Simulation summary

CsMgF3 (Pm-3m) by PBE+D3(BJ) => hole mass (harmonic mean over directions) 1.348 m_e
WHfN2 (P-6m2, hexagonal), at a pressure of 4 GPa by r²SCAN => volume 11 Å³/atom
GeBi2Te4, nanosheet, in-plane εxx = εyy = +1% by r²SCAN => energy relative to the unstrained cell 1.545 meV/atom, mean in-plane stress, positive in tension 1.039 N/m
Al3GaO6 (Cm), -3% biaxial strain in the (010) plane by PBEsol => mean electron mass 0.36 m_e
GeGaInTe4 (I-4m2, tetragonal) by MACE-MPA-0 (machine-learned potential) => lowest optical phonon at the zone centre (negative if imaginary) -83.22 cm⁻¹
GaInPAs (P3m1, trigonal) by PBE+D3(BJ) (remark: without LO-TO splitting) => top optical phonon 346 cm-1
Al3NiPt (P3m1, trigonal), -0.5% biaxial strain parallel to (11-20) by PBEsol => volume 15 Å³/atom
V2NbTa2C5 (Cm) by PET-MAD-S 1.6 (machine-learned potential) => energy of formation -0.7 eV/atom
LaYTa2O8 (P2), +0.8% biaxial strain in the (001) plane by PBE => volume 13 Å³/atom
rutile MgF2 (P42/mnm), started as Pnnm by PBE (remark: doubtful: it includes the strain energy of another functional's geometry) => energy relative to the rutile structure -0.06 meV/atom
Pb2GeSe3 (P-3m1, trigonal) by MACE-MPA-0 (machine-learned potential) (remark: without LO-TO splitting) => top optical phonon 177 cm-1
cubic TaNaO3 (Pm-3m, cubic), at a pressure of 8 GPa by LDA => volume 12 Å³/atom; vs expt.: TaNaO3 (Pm-3m) at ambient pressure: volume = 12.15 Å³/atom (diffraction)
W3Mo2 (Fmmm) by PBEsol => volume 16 Å³/atom
NbTaO5 (Pmc21, orthorhombic) by PBE => computed smallest direct gap 1.787 eV
AlNaTe2 (I4/mcm, tetragonal), ε_[100] = +1.5%, uniaxial by SCAN => mean electron mass 0.31 m_e
AlB2N3 (Cm) by PBE => static permittivity 9
Ti2PdCoCa6O12 (R32, rhombohedral) by LDA (remark: doubtful: it includes the strain energy of another functional's geometry) => energy of formation -2.9 eV/atom
Sn2CuAu (P-3m1, trigonal) by PBEsol+D3(BJ) => density of states within about 0.4 eV of the Fermi level 0.326 states/eV per atom
CdCl2 (R-3m, rhombohedral) by r²SCAN => computed smallest direct gap 4.245 eV; vs expt.: band gap = 6.4 eV (single crystal, near-normal-incidence reflectance)
CdSb4 (P21/c) by PBE => volume 34 Å³/atom
WMo7N8 (P2/m), +3% uniaxial strain along [100], other dimensions held by PBE => density of states within about 0.4 eV of the Fermi level 0.433 states/eV per atom, energy relative to the unstrained cell 16.15 meV/atom, uniaxial stress, positive in tension 16.48 GPa
stannite-type SnZnCu2Se4, +0.75% biaxial strain parallel to (100) by PBE+D3 => energy relative to the unstrained cell 0.491 meV/atom, mean in-plane stress, positive in tension 0.477 GPa
FeMnBa2O6 (P4/mmm, tetragonal) by PBEsol => volume 12 Å³/atom
wurtzite BeSe (P63mc, hexagonal) by revPBE+D3(BJ) => mean electron mass 0.27 m_e
TiHf2ZrSi4 (Pmm2, orthorhombic) by PBEsol (remark: doubtful: the k-mesh, or the interpolation on it, may be too coarse) => density of states within about 0.2 eV of the Fermi level 0.448 states/eV per atom
NiCo2 (P-3m1, trigonal) by PET-OMat-S (machine-learned potential) => volume 11 Å³/atom
Ni2SmSiC (Cmcm, orthorhombic) by PBE => volume 14 Å³/atom
Al2YLaO6 (P4/mmm, tetragonal), +3% biaxial strain parallel to (001) by HSEsol => computed smallest direct gap 4.461 eV
VFeSr2O6 (P4/mmm, tetragonal) by PW91 (remark: doubtful: it includes the strain energy of another functional's geometry) => energy of formation -2.4 eV/atom
LaNaO2 (R-3m, rhombohedral) by r²SCAN => volume 16 Å³/atom
simple cubic Ge by PBEsol => volume 19 Å³/atom; vs expt.: Ge (Fd-3m): volume = 22.63 Å³/atom (298 K, diffraction)
AlAs by GW (G0W0@PBEsol) => computed band gap 2.0 eV; vs expt.: band gap = 2.16 eV (cubic, indirect)